DFT (PBEsol) run on Mg2GaPN4 (Pmn21), -1.6% biaxial strain in the (001) plane finished: min. optical phonon freq. at Γ (imag. as negative) = 148.5 cm⁻¹, average high-frequency dielectric constant = 4.677, polarization-averaged long-wavelength refractive index = 2.163
EAM (force field) run on Ti5Co (P4/mmm, no. 123) finished: volume per atom = 16.6 Å³ per atom
DFT (PBEsol) run on VGaRu2 (P4/mmm, no. 123) finished: min. optical phonon freq. at Γ (imag. as negative) = 125.8 cm⁻¹
r2SCAN meta-GGA run on Ta2AsPO10 (P-4m2) finished: crystallographic density Dx = 6.047 g cm⁻³, lattice parameter along the a axis = 6.578 Å, c-axis length = 3.984 Å, mean nearest-neighbour (NN) distance of phosphorus for a coordination number of 4 = 1.540 Å
BEEF-vdW run on Co2NiAl (P4/mmm, no. 123) finished: min. optical phonon freq. at Γ (imag. as negative) = 177.0 cm⁻¹
r2SCAN meta-GGA run on Ca3PCl3 (Pm-3m, no. 221) finished: volume per atom = 26.3 Å³ per atom [expt.: volume 26.22 Å³/atom (diffraction)]
PET-OMAD-S (machine-learned potential) run on KBrCl2 (R-3m, no. 166) finished: excess enthalpy over a mechanical mixture of R-3m KBr3 and R-3m KCl3 = -71.55 meV atom⁻¹
r2SCAN meta-GGA run on CrRh4CuGa2 (P4/mmm, no. 123), 5 GPa finished: volume change = -2.195 %